Computed values

When ordered Hf0.5Ti0.5O2 [I41/a, No. 88] is calculated with DFT (PBEsol), the average volume per atom is 10.5 Å³/atom.

We ran PET-OMat-S (machine-learned potential) on titanium aluminide [C2/m, No. 12] and found that its average volume per atom is 16.3 Å³/atom.

When scrutinyite (lead(IV) oxide) is calculated with DFT (PBEsol), the average volume per atom is 13.7 Å³/atom. When it is measured, the volume is 13.49 Å³/atom (diffraction).

When ordered Ge0.5Si0.5O2 [C2, No. 5] is calculated with DFT (PBEsol), the average volume per atom is 16.5 Å³/atom.

When Si7C [P-43m] is calculated with Tersoff (force field), the average volume per atom is 17.0 Å³/atom.

We ran MACE-MPA-0+D3(BJ) (machine-learned potential) on Al2GeSiO7 [Cm, No. 8] and found that its average volume per atom is 10.6 Å³/atom.

When In [I4/mmm] is calculated with DFT (PBE), the average volume per atom is 27.1 Å³/atom. In the lab, In (I4/mmm) shows a volume of 25.49 Å³/atom (diffraction).

When Na2SrCdSb2 [Pmc21, No. 26] is calculated with DFT (r2SCAN), the average volume per atom is 29.6 Å³/atom.

When 1T-tin(IV) selenide [P-3m1, No. 164] is calculated with DFT (LDA), the average volume per atom is 24.6 Å³/atom. In the lab, it shows a volume of 25.73 Å³/atom (diffraction).

We ran DFT (PBEsol) on TiAlSi [Pm, No. 6] and found that its average volume per atom is 14.8 Å³/atom.

When PtIr2Au3 [P4mm] is calculated with PET-MAD-S 1.6 (machine-learned potential), the average volume per atom is 16.1 Å³/atom.

When ordered Ba0.5Sr0.5HfO3 [Cmmm, No. 65] is calculated with DFT (PBE), the average volume per atom is 14.5 Å³/atom.

We ran PBE+D3(BJ) on In2TeSe [R3m] and found that its average volume per atom is 31.9 Å³/atom.

We ran DFT (r2SCAN) on ordered Hf0.5Ti0.5Si2 [Pm, No. 6] and found that its average volume per atom is 15.2 Å³/atom.

When bcc gold is calculated with DFT (PBE), the average volume per atom is 18.0 Å³/atom. In experiments on Au (Fm-3m), the volume is 16.88 Å³/atom (293 K, diffraction).

When tin(IV) sulfide [Fd-3m, No. 227] is calculated with DFT (PBE), the average volume per atom is 24.4 Å³/atom.

When TiAuAg2 [P4/mmm, No. 123] is calculated with SevenNet-0 (machine-learned potential) (remark: doubtful: it relaxed to a cell whose proportions differ from the given one's by over 8%), the average volume per atom is 17.7 Å³/atom.

We ran DFT (LDA) on Y2LuScTa4O16 [C2, No. 5] and found that its average volume per atom is 11.4 Å³/atom.

When yttria [Pccn, No. 56] is calculated with MACE-MPA-0 (machine-learned potential), the average volume per atom is 15.2 Å³/atom. In experiments on Y2O3 (Ia-3), the volume is 14.91 Å³/atom (diffraction).

We ran PET-OMat-S (machine-learned potential) on Al3AsSb2 [Imm2, No. 44] and found that its average volume per atom is 27.8 Å³/atom.

We ran DFT (PBEsol) on GaAl2P2As [Imm2, No. 44] and found that its average volume per atom is 21.1 Å³/atom.

When ordered Ga0.5Al0.5P [Cm, No. 8] is calculated with DFT (PBEsol), the average volume per atom is 20.3 Å³/atom.

We ran PET-OMAD-S (machine-learned potential) on MgCdSTe [Pmm2] and found that its average volume per atom is 28.3 Å³/atom.

We ran PET-MAD-S 1.6 (machine-learned potential) on SrTe2 [Pa-3, No. 205] and found that its average volume per atom is 40.9 Å³/atom.